{"formula": "CdPbHg4Se2Te4", "sg": "C2", "xc": "r2SCAN", "formation energy from the elements [eV per atom]": -0.28}
{"formula": "Zr4NbC3N2", "sg": "R-3m", "xc": "PBEsol", "formation energy from the elements [eV per atom]": -1.33}
{"formula": "Ge6Si5C3", "sg": "Cm", "xc": "r2SCAN", "formation energy from the elements [eV per atom]": 0.32}
{"formula": "InAgAuCo", "sg": "F-43m", "xc": "PBEsol", "remark": "not the ground state", "formation energy from the elements [eV per atom]": 0.13}
{"formula": "ordered RbCuS0.5Te0.5", "sg": "Amm2", "xc": "r2SCAN", "formation energy from the elements [eV per atom]": -0.78}
{"formula": "NbRb2Br2I4", "sg": "I4/mmm", "xc": "SevenNet-l3i5 (machine-learned potential)", "formation energy from the elements [eV per atom]": -1.18}
{"formula": "Zr3Ge", "sg": "Pm-3n", "xc": "optB88-vdW", "formation energy from the elements [eV per atom]": -0.36}
{"formula": "B7P2AsSb4", "sg": "R3m", "xc": "LDA", "remark": "doubtful: it includes the strain energy of another functional's geometry", "formation energy from the elements [eV per atom]": 0.19}
{"formula": "Pt2V", "sg": "I41/amd", "measured": "Pt2V (Immm): formation enthalpy = -111.6 kJ/mol, or -0.3856 eV/atom (direct synthesis calorimetry at 1473 K)", "xc": "OFR2", "remark": "doubtful: it includes the strain energy of another functional's geometry", "formation energy from the elements [eV per atom]": -0.50}
{"formula": "TiRhCoCu", "sg": "Pmmm", "xc": "PBEsol", "formation energy from the elements [eV per atom]": -0.39}
{"formula": "HfPtO4", "sg": "C2/m", "xc": "vdW-DF-cx", "remark": "doubtful: it includes the strain energy of another functional's geometry", "formation energy from the elements [eV per atom]": -1.97}
{"formula": "ordered Ga0.5Al0.5Sb", "sg": "Cm", "xc": "LDA", "remark": "doubtful: it includes the strain energy of another functional's geometry", "formation energy from the elements [eV per atom]": -0.13}